When Ba₂Cu₂HfS₅ (C2/m, no. 12) is calculated with HISS, the computed band gap is 1.5 eV.

When FePd₂Cu (P4/mmm, no. 123) (-1.5% uniaxial strain along [001]) is calculated with HISS (remark: doubtful: it relaxed to a cell whose proportions differ from the given one's by over 8%), the computed band gap is 0.0 eV.

When CdMg4SSe4 (I-4m2) is calculated with LDA, the computed band gap is 1.8 eV.

We ran HSE06 on MgP₄ (P2₁/c, no. 14) (at 2.5 GPa) and found that its computed band gap is 1.1 eV.

Measurements on unstrained LiO (P63/mmc) find an optical gap of 3.0 eV (powder, 295 K, UV/Vis diffuse reflectance). We ran PBEsol on hexagonal LiO (+1.5% shear strain between [0001] and [11-20]) and found that its computed band gap is 2.2 eV.

We ran rSCAN on NbRuNiAl (I4̄m2, no. 119) (at 4 GPa) and found that its computed band gap is 0.0 eV.

We ran r2SCAN+rVV10 on MnCuZn₆ (P4/mmm, no. 123) (-1% biaxial strain in the (001) plane) and found that its computed band gap is 0.0 eV.

We ran HSE06 on Rb₃Li₂I₅ (Immm, no. 71) and found that its computed band gap is 4.5 eV.

We ran LDA on ZrPtS3Te (P3m1) (on the lattice of ZrHfS3Te) and found that its computed band gap is 0.0 eV.

When ZrPbO₄ (Cmmm, no. 65) is calculated with HSE06, the computed band gap is 2.4 eV.

We ran HSEsol on MgCdPt₂In₂ (P4̄m2, no. 115) (+2% biaxial strain in the (001) plane, other dimensions held) and found that its computed band gap is 0.0 eV.

We ran HISS on BiSb3S6 (Cm) (at 1.5 GPa) and found that its computed band gap is 1.0 eV.

When Fe3PbGe2 (P-6m2) (on the lattice of Fe3Sn2Pb) is calculated with HSE06, the computed band gap is 0.0 eV.

We ran HSE06 on Ir₂CdAl (P4/mmm, no. 123) and found that its computed band gap is 0.0 eV.

We ran HSE06 on PbCd₃TeSSe₂ (Cm, no. 8) and found that its computed band gap is 2.0 eV.

When GeSi₃ (P4̄m2, no. 115) (+2.4% uniaxial strain along [100]) is calculated with r2SCANh, the computed band gap is 0.9 eV.

When ZrNbN2 (Pmma) (on the lattice of TaNbN2) is calculated with HSE06, the computed band gap is 0.0 eV.

When InAl₂N₃ (P3m1, no. 156) is calculated with SCAN0, the computed band gap is 3.2 eV.

Experimentally, LaNiAl (phase not stated) has a band gap of 0 eV (a metal, no gap). When LaNiAl (C2/m) is calculated with LDA, the computed band gap is 0.0 eV.

We ran HSE06 on Y6WO12 (R-3) (+1.2% uniaxial strain along [0001]) and found that its computed band gap is 4.7 eV.

When Ag6Zn (C2/m) is calculated with HISS, the computed band gap is 0.0 eV.

When ZrVSe₂Te₂ (P2/m, no. 10) (on the lattice of ZrHfSe2Te2) is calculated with HSE06, the computed band gap is 0.0 eV.

When Ni3Bi (Fmmm) is calculated with r2SCAN, the computed band gap is 0.0 eV.

We ran HSE06 on RbKHgTe (F4̄3m, no. 216) and found that its computed band gap is 2.5 eV.

When CaAl₂SeTe₃ (P1, no. 1) is calculated with PBEsol (remark: doubtful: the cells may differ in a second way, such as a distortion that only some of them made, so their differences needn't come from the stated change), the computed band gap is 2.3 eV.

We ran HSE06 on TiHfSb (I4/mmm, no. 139) and found that its computed band gap is 0.0 eV.

When BaAu₂PbTe₄ (I222, no. 23) is calculated with WC (remark: doubtful: it relaxed to a cell whose proportions differ from the given one's by over 8%), the computed band gap is 0.0 eV.

We ran M08-SO on LiTiRuAs (F4̄3m, no. 216) and found that its computed band gap is 4.1 eV.

When TiCoGe (P6̄2m, no. 189) (-2.4% uniaxial strain along [11-20]) is calculated with PBEsol, the computed band gap is 0.0 eV.

We ran LDA on CsNa2LaCl6 (R3) and found that its computed band gap is 4.6 eV.

We ran r2SCAN+rVV10 on B₇N₄P₃ (I4̄m2, no. 119) and found that its computed band gap is 1.0 eV.

We ran HSEsol on LiGaSeS (I2₁2₁2₁, no. 24) (+1.5% biaxial strain in the (001) plane) and found that its computed band gap is 3.6 eV.